HSE run on alpha-cristobalite germania finished: mean atomic volume = 16 A^3/atom [lab value: GeO2 (P42/mnm): volume 9.26 Å³/atom (diffraction)]
HSE12s run on Hg4ZnSeTe4 [I-4], neutral Te vacancy, 30-atom cell finished: calculated widest gap in the density of states around E_F = 1.103 eV, calculated energy gap between occupied and unoccupied states = 1.103 eV
r²SCAN run on intermetallic RhPt2 [I41/amd], (001) surface, 17.4 Å film finished: mean NN distance = 2.723 Å, slab thickness between the outermost nuclei = 15.49 Å, shortest interatomic distance d_min = 2.710 Å
MN15 run on lutetium bismuth oxide LuBiO3 [Pnma] finished: calculated widest gap in the density of states around E_F = 5.700 eV, calculated energy gap between occupied and unoccupied states = 5.700 eV